hexagonal InFeO3 [#194], at 6 GPa by GGA-PBEsol (remark: not the ground state; doubtful; without LO-TO splitting) -> highest zone-center phonon 705 cm⁻¹
molybdenum diphosphide [#36], -1.5% uniaxial strain along [100], other dimensions held by r²SCAN (remark: without LO-TO splitting) -> highest zone-center phonon 540 cm⁻¹
Ni8Al3C [#89] by PET-OMat-S (machine-learned potential) (remark: without LO-TO splitting) -> highest zone-center phonon 533 cm⁻¹
BaAs [#187] by r²SCAN (remark: without LO-TO splitting) -> highest zone-center phonon 191 cm⁻¹
Ga2Y2BN5 [#44] by r²SCAN (remark: without LO-TO splitting) -> highest zone-center phonon 824 cm⁻¹
Ru2NiAl3 [#164], at 5 GPa by HSE (remark: without LO-TO splitting) -> highest zone-center phonon 377 cm⁻¹
Cd2Zn5S7 [#160] by Stillinger-Weber (force field) (remark: without LO-TO splitting) -> highest zone-center phonon 460 cm⁻¹
CaPd5Si [P4/mmm] by GGA-PBEsol (remark: without LO-TO splitting) -> highest zone-center phonon 334 cm⁻¹
CaY2SnO6 [R3], +4.5% biaxial strain in the (10-10) plane by GGA-PBEsol (remark: without LO-TO splitting) -> highest zone-center phonon 557 cm⁻¹
Al5PAs4 [#119] by rev-vdW-DF2 (remark: without LO-TO splitting) -> highest zone-center phonon 426 cm⁻¹
CuIn [#191] by GGA-PBEsol (remark: without LO-TO splitting) -> highest zone-center phonon 219 cm⁻¹
Sn2SiGe5 [#8], +1% biaxial strain in the (001) plane by GGA-PBEsol (remark: without LO-TO splitting) -> highest zone-center phonon 362 cm⁻¹
NbVRh2Pt2Zn2 [#21] by r²SCAN (remark: without LO-TO splitting) -> highest zone-center phonon 260 cm⁻¹
L21 Co2FeAl, -3.6% uniaxial strain along [001], other dimensions held by EAM (force field) (remark: without LO-TO splitting) -> highest zone-center phonon 358 cm⁻¹
BaAuSi3 [#107] by MACE-MPA-0 (machine-learned potential) (remark: without LO-TO splitting) -> highest zone-center phonon 291 cm⁻¹
Ti3Zn2Ga [#123], +0.75% biaxial strain in the (001) plane by PET-OMat-S (machine-learned potential) (remark: without LO-TO splitting) -> highest zone-center phonon 248 cm⁻¹
BeCu2I4 [I-42m] by GFN1-xTB (tight binding) (remark: without LO-TO splitting) -> highest zone-center phonon 528 cm⁻¹
dizinc titanate [#164] by HSE (remark: without LO-TO splitting) -> highest zone-center phonon 781 cm⁻¹; vs observed: Zn2TiO4 (alloy, Fd-3m): highest zone-centre phonon = 721 cm⁻¹ (295 K, polarized Raman)
silicon(IV) oxide [#182], +1.6% uniaxial strain along [0001] by AM05 (remark: without LO-TO splitting) -> highest zone-center phonon 1202 cm⁻¹; vs observed: unstrained SiO2 (rutile (stishovite), P42/mnm): highest zone-centre phonon = 967 cm⁻¹ (Raman scattering)
ZrNi2Si2 [#139] by GGA-PBEsol (remark: without LO-TO splitting) -> highest zone-center phonon 500 cm⁻¹
Ge2SeTe [#160], -1.5% uniaxial strain along [1-100] by DFT-LDA (remark: without LO-TO splitting) -> highest zone-center phonon 215 cm⁻¹
VCu3 [#221] by rVV10 (remark: without LO-TO splitting) -> highest zone-center phonon 247 cm⁻¹
NaRhS2 [#164], -1% uniaxial strain along [11-20] by r2SCAN+D3(BJ)-ATM (remark: without LO-TO splitting) -> highest zone-center phonon 332 cm⁻¹
AlN [F-43m], +1.2% shear strain between [001] and [110] by HSE (remark: without LO-TO splitting) -> highest zone-center phonon 669 cm⁻¹; vs observed: AlN (F-43m): highest zone-centre phonon = 646 cm⁻¹ (film, infrared spectroscopic ellipsometry)
W5Pt [#65] by r²SCAN (remark: without LO-TO splitting) -> highest zone-center phonon 202 cm⁻¹
TaNb2 [Cmmm] by PET-OMat-S (machine-learned potential) (remark: without LO-TO splitting) -> highest zone-center phonon 202 cm⁻¹
ZrNb3C2P2 [#156], on the lattice of TiNb3C2P2 by GGA-PBEsol (remark: without LO-TO splitting) -> highest zone-center phonon 664 cm⁻¹
MgNb2O6 [C2/m] by MACE-MPA-0 (machine-learned potential) (remark: without LO-TO splitting) -> highest zone-center phonon 856 cm⁻¹; vs observed: MgNb2O6 (Pbcn): highest zone-centre phonon = 906.8 cm⁻¹ (powder, doped, Raman)
ZrRh2Ga [I4/mmm] by PET-OMat-S (machine-learned potential) (remark: without LO-TO splitting) -> highest zone-center phonon 216 cm⁻¹
ZrZnGa2 [#123], at 1.5 GPa by GGA-PBEsol (remark: without LO-TO splitting) -> highest zone-center phonon 249 cm⁻¹
Cu4Zn2SiGeS8 [#6] by r²SCAN (remark: without LO-TO splitting) -> highest zone-center phonon 504 cm⁻¹
Ti3Ir2NiZn3 [#189] by GGA-PBEsol (remark: without LO-TO splitting) -> highest zone-center phonon 290 cm⁻¹